formula & space group & case & experimental value & method & remark & result \\
\hline
WSSe & #8 & sheet, 2-layer-thick film & WSSe (P3m1): optical gap = 1.9 eV (film, 1 layer, 0 K, photoluminescence) & HSE06@PBE & - & calculated band gap 1.60 eV \\
InAlS$_3$ & #161 & - & - & HSE06@PBE & - & calculated band gap 2.33 eV \\
In$_3$Al$_2$GaZn$_3$O$_{12}$ & #8 & - & - & DFT-PBEsol & - & electron effective mass 0.23 electron masses \\
Ge$_3$Si$_3$N$_8$ & #9 & - & - & HSE06@PBE & - & calculated widest gap near the Fermi level 4.723 eV; calculated gap between filled and empty levels 4.723 eV \\
In$_6$Ga$_2$Se$_3$S$_5$ & - & sheet & - & DFT (LDA) & - & calculated band gap 1.79 eV \\
MgLiP (10$\bar{1}$0) & #189 & 22.7 Å thick film & - & DFT-PBEsol & doubtful: it includes the strain energy of another functional's geometry & surface energy 1.09 J/m² \\
BaPtSi3 & I4mm & - & a = 4.409 Å (X-ray powder diffraction) & DFT-PBEsol & - & lattice constant a 4.384 Å; lattice constant c 9.978 Å; density 7.217 g/cm³; mean distance to the nearest neighbour 2.623 Å; shortest distance between two atoms 2.445 Å \\
sodium hydride (NaH) & #225 & (001) facet, 21.5 Å thick film & - & DFT-PBE & doubtful: it includes the strain energy of another functional's geometry & surface energy 0.19 J/m² \\